First-principles data

formula; space group; theory; volume [A^3/atom]; experiment
Ta2MoN; Pmma; r2SCAN meta-GGA; 13.8; -
ZrGaSi2; Cmcm; r2SCAN meta-GGA; 17.5; -
Co3Cu5; Pmmm; r2SCAN meta-GGA; 11.2; -
Cu4OI2; P-42m; r2SCAN+rVV10; 24.4; -
SbAs; P213; r2SCAN meta-GGA; 29.4; SbAs (R-3m): volume = 25.35 Å³/atom (diffraction)
Ta2RhZn; P4/mmm; r2SCAN meta-GGA; 15.6; -
ScGa3O6; P21/m; r2SCAN meta-GGA; 11.1; -
BiCrGeO5; Pbam; r2SCAN+U+rVV10; 11.6; -
PtWCl6; P-1; HSE06+D3; 22.4; -
MnNi4Be2Ga; P4/nmm; r2SCAN meta-GGA; 10.3; -
Sc2SiTe5; C2/m; r2SCAN+rVV10; 30.2; -
ordered Hf0.5Zr0.5Cr2; F-43m; DFT (PBEsol); 14.5; -